Computed values

With r²SCAN, we obtain for scandium indium selenide (Sc2InSe) (R-3m) (uniaxially strained by +3% along [11-20]) a volume of 23 Å³ per atom.
With r²SCAN, we obtain for RbYIn2Br6 (R3) a volume of 39 Å³ per atom.
With r2SCAN+rVV10, we obtain for scandium manganese vanadium oxide (Sc2MnVO6) (R3) a volume of 11 Å³ per atom.
Calculations on tin silicide (Sn3Si2) (R-3m) (P = 2 GPa) with PBEsol yield a volume of 27 Å³ per atom.
With r²SCAN, we obtain for the Ti-Fe-Cu compound Ti2FeCu9 (P4/mmm) (remark: doubtful) a volume of 13 Å³ per atom.
With PBEsol+SOC, we obtain for hafnium diselenide (P4_2/nmc) a volume of 23 Å³ per atom.
With LAK, we obtain for boron carbide (B13C2) a volume of 8 Å³ per atom.
Measurements on GaCuS2 (I-42d) find a volume of 18.72 Å³/atom (diffraction). Calculations on gallium copper sulfide (GaCuS2) (R-3m) with r²SCAN yield a volume of 19 Å³ per atom.
With PBEsol, we obtain for the Cr-Rh compound CrRh3 (Pm-3m) (-1% (001) biaxial strain) a volume of 13 Å³ per atom.
Calculations on the Ti-Pd compound TiPd2 (I4/mmm) (uniaxially strained by -1.5% along [100]) with MACE-MPA-0 (machine-learned potential) yield a volume of 16 Å³ per atom.
Experiment gives Hf2Ga3 (Fdd2) a volume of 17.53 Å³/atom (diffraction). Calculations on the Hf-Ga compound Hf2Ga3 (Cmcm) with SevenNet-0 (machine-learned potential) yield a volume of 18 Å³ per atom.
With r²SCAN, we obtain for the La-Ir-Pd compound La2Ir3Pd4 (Fmmm) a volume of 19 Å³ per atom.
With MS0, we obtain for hafnium niobium fluoride (HfNbF6) (Fm-3m) a volume of 18 Å³ per atom.
Experiment gives C8H24Al2N2 (P21/c) a volume of 9.71 Å³/atom (293 K, diffraction). Calculations on C8H24Al2N2 (P2_1/c) with PET-OMat-S+D3(BJ) (machine-learned potential) yield a volume of 9 Å³ per atom.
Calculations on the Co-Cu-Al compound CoCu4Al2 (I4mm) with EAM (force field) yield a volume of 13 Å³ per atom.
Calculations on Mg3YLu2Co2Au (Amm2) with PBEsol yield a volume of 19 Å³ per atom.
Calculations on Hf2Mn3Fe (R-3m) (+0.75% biaxial strain in the (10-10) plane) with SevenNet-l3i5 (machine-learned potential) yield a volume of 14 Å³ per atom.
Calculations on potassium rubidium uranium oxide (KRbU2O6) (Fm-3m) (uniaxially strained by +1% along [111]) with MACE-MPA-0 (machine-learned potential) yield a volume of 16 Å³ per atom.
With PET-OMat-S (machine-learned potential), we obtain for the Ba-Mg-Al-Ga compound Ba4Mg4AlGa3 (I4mm) (uniaxially strained by -0.75% along [110]) a volume of 31 Å³ per atom.
With PBEsol, we obtain for ZnInGeAs3 (Cm) (+3% biaxial strain in the (001) plane) a volume of 25 Å³ per atom.
When Mg2Ga (P-62c) at ambient pressure is measured, the volume is 20.15 Å³/atom (diffraction). With r²SCAN, we obtain for the Mg-Ga compound Mg2Ga (P-62c) (P = 4 GPa) a volume of 19 Å³ per atom.
As measured, Cs3TlF6 (I4/mmm) has a volume of 22.22 Å³/atom (diffraction). With SevenNet-l3i5+D3(BJ) (machine-learned potential), we obtain for cesium thallium fluoride (Cs3TlF6) (I4/mmm) a volume of 25 Å³ per atom.
Calculations on YSc4Ir5 (P4/mmm) with r²SCAN yield a volume of 17 Å³ per atom.
With PET-OMat-S (machine-learned potential), we obtain for TaNi4Al5 (P4/mmm) a volume of 13 Å³ per atom.
Calculations on Ga2TeS (P-6m2) (P3m1 order with 0% unlike pairs) with MACE-MPA-0+D3(BJ) (machine-learned potential) yield a volume of 25 Å³ per atom.
With PBEsol, we obtain for CdZn5Se4Te2 (P31m) a volume of 25 Å³ per atom.
With HSE06, we obtain for barium copper titanium sulfide (BaCu2TiS4) (I222) (P = 1.5 GPa) a volume of 22 Å³ per atom.
Calculations on the Mn-Fe-Co compound Mn2Fe5Co (P4mm) with PBEsol yield a volume of 11 Å³ per atom.
Calculations on Hg8SSe7 (P3m1) with Stillinger-Weber (force field) yield a volume of 28 Å³ per atom.
With rVV10, we obtain for manganese palladium germanide (Mn2Pd3Ge) (P-3m1) (P = 6 GPa) a volume of 15 Å³ per atom.
Calculations on the Ti-Cu-Al compound Ti2CuAl (P2_1/m) (uniaxially strained by +2.4% along [100]) with PET-MAD-S 1.6 (machine-learned potential) yield a volume of 15 Å³ per atom.
With PBEsol, we obtain for indium scandium nitride (InSc3N4) (R3m) (+1.2% (0001) biaxial strain) a volume of 15 Å³ per atom.